Computed values

Calculations on Ba2CaRuSe6 in I4/m with DFT-LDA yield a mean density of states in a window of roughly ±0.2 eV centred on EF of 0.768 states/eV per atom, a spin polarisation of the electronic states near the Fermi level of -16.90 % and a largest local magnetic moment (spin contribution) of 0.272 Bohr magnetons.
With r2SCAN meta-GGA, we obtain for Y₃PdZn₂ in #123 (uniaxially strained by +1.2% along [001]) a volume per atom of 22.3 Å^3/atom.
Calculations on Fe₄Co₄PtNi in #38 (uniaxially strained by -1.5% along [001]) with DFT (PBEsol) yield a magnetization M of 1.72 μB/atom.
Calculations on MnCoFe₂ in #123 with DFT (PBEsol) yield an orbital contribution to the magnetic moment of the most magnetic element of 0.049 Bohr magnetons.
With r2SCAN+rVV10, we obtain for Y₄IrTe₃ in #65 a mean density of states in a window of roughly ±0.2 eV centred on EF of 0.661 states/eV per atom.
With r2SCAN meta-GGA, we obtain for Mg₂ScWO₆ in #146 (R3-ordered, unlike-pair fraction 25%) a mean density of states in a window of roughly ±0.4 eV centred on EF of 0.626 states/eV per atom and a total energy minus that of the R3 configuration in which 100% of pairs are unlike of 3.572 meV per atom.
With r2SCAN meta-GGA, we obtain for PtCuGaMg in F-43m a mean density of states in a window of roughly ±0.2 eV centred on EF of 0.284 states/eV per atom and an avg. Fermi velocity vF of 11.21 10⁵ m/s.
With HSE06 hybrid DFT, we obtain for BaZnGe₂O₆ in #148 (cell parameters taken from SrZnGe₂O₆) a computed band-gap energy of 4.94 eV.
With optPBE-vdW, we obtain for Li₂WS₄ in #121 a computed band-gap energy of 1.82 eV.
Calculations on MgBeZn₄S₆ in #8 (uniaxial strain ∥ [100]: +2%, transverse dimensions constant) with evGW0@r2SCAN yield a computed minimum direct band gap of 4.326 eV.
Calculations on TiRu₂Pt in #123 with r2SCAN meta-GGA (remark: doubtful: it includes the strain energy of another functional's geometry) yield an E_form of -0.50 eV per atom.
Calculations on Ti₃AsO₂ in #164 (cell parameters taken from Ti₃PO₂) with DFT (PBEsol) yield a mean density of states in a window of roughly ±0.2 eV centred on EF of 0.757 states/eV per atom.
With r2SCAN meta-GGA, we obtain for BaCrF₆ in #166 (↑↓↑↓ spin stacking of (0001) planes) an a of 7.353 Å, a lattice parameter c of 7.095 Å, a density ρ of 4.549 g/cm³ and an average nearest-neighbor distance of 1.951 Å. Experiment gives BaCrF6 (R-3m) a = 7.328, c = 7.137 Å.
Calculations on Y₂ZnIn in #225 with r2SCAN meta-GGA yield an E_form of -0.52 eV per atom.
With PET-OMat-S (machine-learned potential), we obtain for LaPtIn₄Ga₂ in #123 (+1.5% (001) biaxial strain) an E(ε) − E(0) of 2.226 meV per atom and a mean in-plane stress σ∥ (positive = tensile) of 0.995 GPa.
With SevenNet-0 (machine-learned potential), we obtain for copper sulphate (CuSO₄) in #15 a volume per atom of 13.7 Å^3/atom. In the lab, CuSO4 (Pnma) shows a volume of 11.30 Å³/atom (diffraction).
With MACE-MPA-0 (machine-learned potential), we obtain for Ca₂YTe₃ in #164 a lowest optical phonon frequency at Γ (imaginary shown as negative) of 65.79 cm-1.
With optB86b-vdW, we obtain for Ta₆FeAlGa in #174 (uniaxially strained by +1% along [0001]) a mean density of states in a window of roughly ±0.2 eV centred on EF of 0.593 states/eV per atom.
Calculations on PbHfSe3 in Pm-3m with DFT (PBEsol) yield a Voigt–Reuss–Hill shear modulus of 24.92 GPa, a Hill Young's modulus EH of 67.00 GPa, an elastic stiffness constant C11 of 128.0 GPa, an elastic stiffness constant C12 of 43.63 GPa, an elastic stiffness constant C44 of 17.26 GPa and a Poisson's ratio νH in the Hill approximation of 0.344.
With DFT-LDA, we obtain for trilithium vanadate (Li₃VO₄) in #139 a computed band-gap energy of 0.00 eV. In experiments on Li3VO4 (Pmn21), the optical gap is 3.87 eV (single crystal, UV-visible transmission edge).
With r2SCAN meta-GGA, we obtain for Ti₃WCN₂ in #44 a volume per atom of 11.0 Å^3/atom.
Calculations on manganese(III) bromide (MnBr₃) in #148 (↑↓↑↓ spin stacking of (0001) planes) with r2SCAN+rVV10 yield a largest local magnetic moment (spin contribution) of 3.968 Bohr magnetons and an energy referenced to the solution from a ferromagnetic initial guess of 26.67 meV per Mn atom.
Calculations on HfTi2Cu4Si4 in Imm2 (+1% biaxial strain in the (010) plane, other dimensions held) with DFT (PBEsol) yield a computed band-gap energy of 0.00 eV.
Calculations on Hg2Cd2STe3 in Pmmm with HSE06 hybrid DFT yield a computed band-gap energy of 0.00 eV.